C12H28N2O4Pd (P-1): calculated and measured properties

Volume: calculated: r²SCAN+rVV10 8.5 Å³/atom | lab: 9.41 Å³/atom (293 K, diffraction)